First-principles data

formula, symmetry, system, theory, result, experiment
ReSeS (rhenium sulfide selenide), P-1, start: r²SCAN, G₀W₀@r2SCAN, minimum direct gap from r²SCAN-based G₀W₀ 1.62 eV; offset of the smallest direct gap above the band gap in G0W0 starting from r2SCAN 0.00 eV, "ReSeS (alloy, P-1): optical gap 1.39 eV (exciton peak in optical absorption)"
ZnSiAsP, Pmm2, -, r2SCAN meta-GGA, electron effective mass m* 0.23 m₀, -